Simulation summary

Task: estimate the DFT (PBE) result for Li7Mn5As6 in C222.
Answer: volume 18 Å³ per atom

Task: estimate the r2SCAN meta-GGA result for LiCr₂Be₃ in P6₃/mmc, hexagonal.
Answer: density 3.64 g/cm³, energy above competing phases 251 meV/atom, cohesive energy 3.27 eV/atom and states at Fermi level 0.61 per eV per atom

Task: estimate the HSE06 hybrid DFT result for Hg₂RhTaO₆ in R32, rhombohedral.
Answer: calculated least direct gap 1.82 eV

Q: What does r2SCAN meta-GGA give for Ta₂VN₃ in P6̄2m, hexagonal?
A: The density is 12.48 g/cm³, the energy above competing phases is 56 meV/atom, the cohesive energy is 7.13 eV/atom and the states at Fermi level is 0.04 per eV per atom.

Task: estimate the r2SCANh result for ZnBe2O3 in Cmc21.
Answer: calculated band gap 5.5 eV

Task: estimate the r2SCAN meta-GGA result for Li₃MgCuSn₂ in R3m, rhombohedral.
Answer: density 4.52 g/cm³, cohesive energy 2.67 eV/atom and states at Fermi level 0.22 per eV per atom

Task: estimate the r2SCAN meta-GGA result for Ba₂MnH₆ in Fm3̄m, cubic.
Answer: density 4.47 g/cm³ and cohesive energy 2.84 eV/atom

Q: What does r2SCAN+U give for CrVO₃(OH) in Pc, monoclinic?
A: The largest atomic moment is 2.41 μB, the magnetisation is 0.76 T and the lead of parallel spins over the best other order is 3 meV per magnetic atom.

Task: estimate the DFT (PBE) result for senarmontite (Sb₂O₃).
Answer: volume 19 Å³ per atom
In the lab, it shows a volume of 17.17 Å³/atom (diffraction).

Q: What does r2SCAN meta-GGA give for Sr₂YCu₂NbO₈ in P4/mmm, tetragonal?
A: The net moment is 0.0 μB per atom.

Task: estimate the r2SCAN meta-GGA result for RbMn₂Bi₂ in I4/mmm, tetragonal.
Answer: density 6.67 g/cm³, energy above competing phases 2 meV/atom, cohesive energy 2.60 eV/atom and states at Fermi level 0.32 per eV per atom

Q: What does r2SCAN+U+rVV10 give for SrCrCl₄ in I4/mcm, tetragonal?
A: The volume is 25 Å³ per atom.

Task: estimate the r2SCAN+U result for KTiO₂ in I4̄2d, tetragonal.
Answer: net moment 0.0 μB per atom

Q: What does r2SCAN meta-GGA give for ScNbN₂ in P6₃/mmc, hexagonal?
A: The bulk modulus is 279 GPa.

Task: estimate the r2SCAN meta-GGA result for NaCaSi₄ in I4̄m2, tetragonal.
Answer: volume 20 Å³ per atom

Task: estimate the r2SCAN meta-GGA result for Cs₄Al₆O₁₁ in C2/m, monoclinic.
Answer: volume 16 Å³ per atom

Task: estimate the HSE06 hybrid DFT result for DyBS3 in R-3 (remark: 4f levels left out).
Answer: calculated least direct gap 2.78 eV

Q: What does r2SCAN meta-GGA give for Sc₂MgPt₂ in P4/mbm, tetragonal?
A: The density is 8.80 g/cm³, the energy above competing phases is 20 meV/atom, the cohesive energy is 5.31 eV/atom and the states at Fermi level is 0.79 per eV per atom.

Q: What does DFT (PBE) give for CeLuIr₄Si₄ in P4/mmm, tetragonal?
A: The shear modulus is 103.4 GPa and the Young's modulus is 259 GPa.

Task: estimate the r2SCAN meta-GGA result for Y₂Fe₂ZnSi₃ in Amm2, orthorhombic.
Answer: net moment 0.6 μB per atom

Q: What does DFT (PBE) give for γ-CsSnBr₃?
A: The calculated least direct gap is 0.96 eV.

Q: What does HSE06 hybrid DFT give for CuIrS₃ in P3m1, trigonal?
A: The calculated band gap is 1.0 eV.

Task: estimate the r2SCAN+U result for NbVMoO₈ in P1, triclinic.
Answer: volume 14 Å³ per atom

Q: What does r2SCAN meta-GGA give for Rb₂CdPb in Cmcm, orthorhombic?
A: The volume is 43 Å³ per atom.